GeSi7C8 (space group Pmm2) / r²SCAN / volume: 10.5 Å³/atom
LiPtCu6 (space group No. 225) / r²SCAN / bulk modulus: 152 GPa
CsMoBr4 (space group No. 10) / r²SCAN / shear modulus: 5 GPa / Young's modulus: 12 GPa
Cu4CdZnO8 (space group No. 82), temperature: 900, bands: hse06, carriers: electrons, doping: 19 / strained cells' levels (r²SCAN, without spin-orbit coupling) / electrons' deformation potential: 1.2 eV
Cu3Hg2Ga3Ge4Te16 (space group No. 81), temperature: 300 / r²SCAN / lattice thermal conductivity along c at 300 K by the Boltzmann equation in r2SCAN: 1.64 W/(m K)
Nb2S3 (space group No. 166) / HSE06+D3 / net moment: 0.00 μB/atom
ZnIr2Se4 (space group No. 227), temperature: 600, bands: hse06, carriers: electrons, doping: 19 / strained cells' stresses (r²SCAN+rVV10) / longitudinal modulus, as AMSET was given it: 164 GPa
Cs3CuO3 (space group No. 14) / r²SCAN+U / volume: 22.6 Å³/atom
Co3Mn5O16 (space group Cm) / Boltzmann equation in r²SCAN+U / share of the lattice thermal conductivity that is tunnelling between modes at 300 K by the Boltzmann equation in r2SCAN+U: 0.72 % / mean width of the phonons, as a share of their frequency, at 300 K by the Boltzmann equation in r2SCAN+U: 0.44 %
ScHfN2 (space group P4/mmm), element: Hf / r²SCAN, harmonic / lowest optical phonon at Γ (negative if imaginary) by r2SCAN: 227 cm⁻¹ / highest phonon at Γ without the LO shift by r2SCAN: 513 cm⁻¹ / lowest phonon among the waves that double the cell (negative if imaginary) by r2SCAN: 113 cm⁻¹ / most imaginary phonon (negative, or 0 if there is none) by r2SCAN: 0 cm⁻¹ / top of the phonon spectrum by r2SCAN: 604 cm⁻¹ / mean phonon frequency by r2SCAN: 361 cm⁻¹
GdLu3O6 (space group No. 146) / r²SCAN / density: 9.24 g/cm³ / energy above competing phases: 46 meV/atom / cohesive energy: 7.18 eV/atom
Ag3Au3Ge10P12 (space group No. 160), temperature: 300 / Boltzmann equation in r²SCAN+rVV10 / mean lattice thermal conductivity at 300 K by the Boltzmann equation in r2SCAN: 0.60 W/(m K) / lattice thermal conductivity in its worst direction at 300 K by the Boltzmann equation in r2SCAN: 0.55 W/(m K) / ratio of the best direction's lattice thermal conductivity to the worst's at 300 K by the Boltzmann equation in r2SCAN: 1.28 / mean width of the phonons, as a share of their frequency, at 300 K by the Boltzmann equation in r2SCAN: 5.85 % / share of the lattice thermal conductivity that is tunnelling between modes at 300 K by the Boltzmann equation in r2SCAN: 50.44 %
V2C (divanadium carbide) (space group No. 62), (211) surface / r²SCAN / work function: 4.61 eV
ScNb3O6 (space group No. 148) / r²SCANh / calculated band gap: 1.14 eV
AlTaO4 (aluminum tantalate) (space group No. 65) / r²SCAN / volume: 10.3 Å³/atom; vs lab value: AlTaO4 (C2/m): volume 11.73 Å³/atom (diffraction)
BiSb2As (space group No. 160) / r²SCAN+rVV10 / net moment: 0.00 μB/atom
RaBr2 (radium bromide) (space group No. 225), gap: G0W0 / the Bethe-Salpeter equation (on r²SCAN's bands, from G0W0's gap) / calculated photon energy of the first bright exciton (counted from G0W0's gap): 6.36 eV
BaHg2As2 (space group No. 141), temperature: 300, mass of: As, mass: 209.0 / Boltzmann equation in r²SCAN, with As's mass set to 209 / mean lattice thermal conductivity at 300 K by the Boltzmann equation in r2SCAN, with one element's mass changed: 1.50 W/(m K) / lattice thermal conductivity in its best direction at 300 K by the Boltzmann equation in r2SCAN, with one element's mass changed: 1.84 W/(m K) / lattice thermal conductivity in its worst direction at 300 K by the Boltzmann equation in r2SCAN, with one element's mass changed: 0.82 W/(m K) / ratio of the best direction's lattice thermal conductivity to the worst's at 300 K by the Boltzmann equation in r2SCAN, with one element's mass changed: 2.24 / mean lattice thermal conductivity with one isotope of each element at 300 K by the Boltzmann equation in r2SCAN, with one element's mass changed: 1.51 W/(m K) / mean width of the phonons, as a share of their frequency, at 300 K by the Boltzmann equation in r2SCAN, with one element's mass changed: 2.35 %
Ba4SrO4 (space group No. 166) / r²SCAN / width of the clear window above the lowest plasmon: 1.94 eV / width of the hyperbolic range of photon energy: 0.10 eV / chroma C*: 6 / lightness L*: 33 / redness a*: 6 / yellowness b*: -1
CsCu4InSnAs4Se12 (space group No. 82), temperature: 300 / Boltzmann equation in PET-MAD, on a structure that the potential relaxed and DFT didn't / mean lattice thermal conductivity at 300 K by the Boltzmann equation in a learned potential: 0.89 W/(m K) / lattice thermal conductivity in its best direction at 300 K by the Boltzmann equation in a learned potential: 0.94 W/(m K) / lattice thermal conductivity in its worst direction at 300 K by the Boltzmann equation in a learned potential: 0.80 W/(m K) / ratio of the best direction's lattice thermal conductivity to the worst's at 300 K by the Boltzmann equation in a learned potential: 1.17 / mean lattice thermal conductivity with one isotope of each element at 300 K by the Boltzmann equation in a learned potential: 0.90 W/(m K) / mean width of the phonons, as a share of their frequency, at 300 K by the Boltzmann equation in a learned potential: 3.80 %
Cs28HgZn7P14 (space group R-3), temperature: 300, mass of: Hg, mass: 20.0 / Boltzmann equation in r²SCAN, with Hg's mass set to 20 / share of the heat-carrying phonons' scattering that is by four-phonon collisions at 300 K by the Boltzmann equation in r2SCAN, with one element's mass changed: 12.3 % / free path beyond which half of the heat is carried at 300 K by the Boltzmann equation in r2SCAN, with one element's mass changed: 22.1 nm / lattice thermal conductivity along a at 300 K by the Boltzmann equation in r2SCAN, with one element's mass changed: 0.39 W/(m K) / lattice thermal conductivity along b at 300 K by the Boltzmann equation in r2SCAN, with one element's mass changed: 0.39 W/(m K) / lattice thermal conductivity along c at 300 K by the Boltzmann equation in r2SCAN, with one element's mass changed: 0.38 W/(m K)
MgMoO4 (space group P-1) / r²SCAN / density: 3.12 g/cm³ / cohesive energy: 5.59 eV/atom
ordered Mg0.75Hg0.25Sb2 (space group No. 21) / r²SCAN+rVV10 / shear modulus: 14 GPa / Young's modulus: 36 GPa
Ba2AuP (space group No. 225) / r²SCAN+rVV10 / density: 6.97 g/cm³ / energy above competing phases: 33 meV/atom / cohesive energy: 4.01 eV/atom
WSi (space group No. 187) / r²SCAN / density: 11.86 g/cm³ / energy above competing phases: 196 meV/atom / cohesive energy: 6.36 eV/atom / states at Fermi level: 0.30 per eV per atom
CsLuMg6S8 (space group No. 166), temperature: 300, mass of: Cs, mass: 39.1 / Boltzmann equation in r²SCAN, with Cs's mass set to 39.1 / mean lattice thermal conductivity at 300 K by the Boltzmann equation in r2SCAN, with one element's mass changed: 8.94 W/(m K) / lattice thermal conductivity in its best direction at 300 K by the Boltzmann equation in r2SCAN, with one element's mass changed: 12.29 W/(m K) / lattice thermal conductivity in its worst direction at 300 K by the Boltzmann equation in r2SCAN, with one element's mass changed: 2.24 W/(m K) / ratio of the best direction's lattice thermal conductivity to the worst's at 300 K by the Boltzmann equation in r2SCAN, with one element's mass changed: 5.50 / mean lattice thermal conductivity with one isotope of each element at 300 K by the Boltzmann equation in r2SCAN, with one element's mass changed: 9.23 W/(m K) / mean width of the phonons, as a share of their frequency, at 300 K by the Boltzmann equation in r2SCAN, with one element's mass changed: 0.95 %
Ga7AlSb4As4 (space group No. 3) / G0W0@r²SCAN / complexity factor of the holes by G0W0: 1.2 / hole mass by G0W0, in the lightest direction: 0.30 mₑ / hole mass by G0W0, in the heaviest direction: 0.43 mₑ / assured complexity factor of the holes by G0W0: 1.2 / assured density-of-states mass of the holes by G0W0: 0.40 mₑ
Li2Sn2Te3 (space group No. 166) / r²SCAN+rVV10 / net moment: 0.00 μB/atom
Sr9Mg4AgBi9 (space group Pmc21) / r²SCAN+rVV10 / net moment: 0.00 μB/atom
tetragonal triiron boride (space group No. 82) / r²SCAN / largest atomic moment: 2.65 μB / magnetisation: 2.16 T / lead of parallel spins over the best other order: 126 meV per magnetic atom; vs lab value: saturation magnetisation 1.61 T (tetragonal, 298 K)
RbSnGe2As3 (space group No. 62) / HSE06 / calculated least direct gap: 1.46 eV
CsY2Ag3Te5 (space group Cmcm) / r²SCAN / net moment: 0.00 μB/atom